| compound | symmetry | system | functional | remark | result | experiment |
|---|---|---|---|---|---|---|
| RhPt$_2$Al$_3$ | P4/mmm, tetragonal | - | HSE12 | - | electronic DOS in a window of about ±0.4 eV centered on the Fermi energy 0.258 states/eV per atom | - |
| SrMgScPt2 | F222 | - | r2SCAN | - | V/N 22.4 Å³/atom | - |
| Hf$_2$PdCu | P4/mmm, tetragonal | - | LAK | - | calculated bandgap 0.00 eV | - |
| CdIn$_2$Te$_2$Se$_2$ | C2, monoclinic | - | HSE06 | - | calculated direct band gap 1.561 eV | - |
| GaAlSeS | P3m1, trigonal | biaxially strained by -3% in the (0001) plane | rev-vdW-DF2 | - | V/N 22.5 Å³/atom | - |
| NbTaWMo | Pmmm, orthorhombic | - | r2SCAN | without LO-TO splitting | ω$_{max}$(Γ) 252 cm-1 | - |
| SnGeSi$_6$ | Pm, monoclinic | - | vdW-DF2 | - | V/N 23.7 Å³/atom | - |
| TaHfC$_2$ | R3m, rhombohedral | - | HSE06 | - | calculated bandgap 0.00 eV | - |
| strontium hafnate | Imma, orthorhombic | fixed SrPtO$_3$ cell | PET-OMat-S (machine-learned potential) | without LO-TO splitting | ω$_{max}$(Γ) 868 cm-1 | - |
| Cs$_2$RbBi$_3$Te$_2$SSe$_3$ | P1, triclinic | - | PET-OMat-S (machine-learned potential) | - | G$_{Hill}$ 14.38 GPa; Hill Young's modulus E$_H$ 36.59 GPa; Γ-point frequency of the computational cell's topmost phonon branch 187.7 cm-1; ΔH$_{mix}$ relative to Cs$_3$Bi$_3$Te$_2$SSe$_3$ (Cm) and Rb$_3$Bi$_3$Te$_2$SSe$_3$ (Cm) 1.572 meV per atom; ν (Hill average) 0.272; isotropic aggregate V$_P$ 2.829 km s⁻¹ | - |
| KYS2 | R-3m | +2% biaxial strain in the (11-20) plane | HSE06 | - | V/N 26.7 Å³/atom | unstrained KYS2 (R-3m): volume = 25.54 Å³/atom (293 K, diffraction) |
| Ba$_2$ZrPtO$_6$ | Fm-3m, cubic | - | PBEsol | - | calculated bandgap 1.67 eV | - |
| WMo3C4 | Pmm2 | - | PBEsol | - | V/N 10.2 Å³/atom | - |
| PdCoO$_2$ delafossite | - | [1-100] axis strained uniaxially by +1.5% | HISS | - | minimum optical phonon frequency ω$_{min}$ at the Γ point (imaginary modes negative) 176.2 cm-1 | - |
| ZrGa$_2$ | P6/mmm, hexagonal | - | rSCAN | - | V/N 17.6 Å³/atom | ZrGa2 (Cmmm): volume = 17.69 Å³/atom (diffraction) |
| Mg3CoMn6O16 | P3m1 | - | PBEsol | not the ground state | G$_{Hill}$ 69.36 GPa; Hill Young's modulus E$_H$ 181.8 GPa; Γ-point frequency of the computational cell's topmost phonon branch 712.3 cm-1; maximum atom-resolved spin moment 2.518 Bohr magnetons; ΔH$_{mix}$ relative to Mg$_2$Mn$_3$O$_8$ (P63mc) and Co$_2$Mn$_3$O$_8$ (P63mc) 9.856 meV per atom; ν (Hill average) 0.310 | - |